| compound | space group | system | functional | remark | volume [Å³ per atom] | expt. |
|---|---|---|---|---|---|---|
| Sc2O3 | R3m | - | MACE-MPA-0+D3(BJ) (machine-learned potential) | - | 12.3 | Sc2O3 (Ia-3): volume 11.92 Å³/atom (diffraction) |
| CdS | P3m1 | - | DFT (PBEsol) | - | 24.7 | CdS (F-43m): volume 24.81 Å³/atom (diffraction) |
| GaCuMn2 | F-43m | - | DFT (PBEsol) | - | 12.2 | - |
| Ti10B5CSi4 | Pm | +1% uniaxial strain along [100] | r2SCAN meta-GGA | - | 13.3 | - |
| Ga4Zn2YCa | Amm2 | - | PET-MAD-S 1.6 (machine-learned potential) | - | 18.9 | - |
| GaPb2NaO4 | I-42m | - | DFT-LDA | - | 16.7 | - |
| indium beta-alumina (Al11InO17) | - | -1% biaxial strain in the (10-10) plane | r2SCAN+rVV10 | - | 10.5 | - |
| C17H13F3O5S | P-1 | at 1 GPa | r2SCAN+D3(BJ) | - | 9.4 | C17H13F3O5S (P-1) at ambient pressure: volume 10.85 Å³/atom (273 K, diffraction) |
| MnRh2WO8 | Cmmm | -1.2% biaxial strain in the (100) plane | DFT (PBEsol) | - | 10.1 | - |
| Zr2SnSiO8 | Imm2 | - | DFT (PBEsol) | - | 11.3 | - |
| Pd2CuIn | P4/mmm | - | r2SCAN meta-GGA | - | 15.3 | - |
| In2CuPt2MnTi2 | P-4m2 | - | r2SCAN meta-GGA | doubtful | 16.2 | - |
| ReMo4S6Te4 | R3m | at 2 GPa | rev-vdW-DF2 | - | 19.7 | - |
| Pt3IrGe4 | C2/m | - | DFT (PBEsol) | - | 16.4 | - |
| NiPt2Si3 | R3m | -2% biaxial strain in the (11-20) plane | DFT (PBEsol) | - | 15.0 | - |
| K3Ag2AuAs2 | C2/m | - | PET-OMat-S (machine-learned potential) | - | 28.9 | - |
| CH8N4O4Se | P-1 | - | r2SCAN+D3(BJ) | - | 9.0 | - |
| Al5InAs3P3 | P3m1 | at 6 GPa | CHGNet 0.3.0 (machine-learned potential) | - | 21.3 | - |
| SnOs2Zr | Fm-3m | - | optB86b-vdW | - | 17.0 | - |
| Sr3CdO4 | Pm-3m | - | SevenNet-0 (machine-learned potential) | - | 16.6 | - |
| ZnSnPb5Se7 | R3m | at 6 GPa | DFT (PBEsol) | - | 24.3 | - |
| CO2 | Pbcn | - | r2SCAN+D3(BJ) | doubtful: two programs disagree under rVV10 | 14.3 | CO2 (Pa-3): volume 14.82 Å³/atom (150 K, diffraction) |
| α-CF4 | - | at 2 GPa | HSE06+D3 | - | 11.3 | CF4 (C2/c) at ambient pressure: volume 13.32 Å³/atom (diffraction) |
| Y2Si2O7 | Fd-3m | +0.5% uniaxial strain along [110] | DFT (PBEsol) | - | 10.1 | unstrained Y2Si2O7 (C2/m): volume 12.91 Å³/atom (100 K, diffraction) |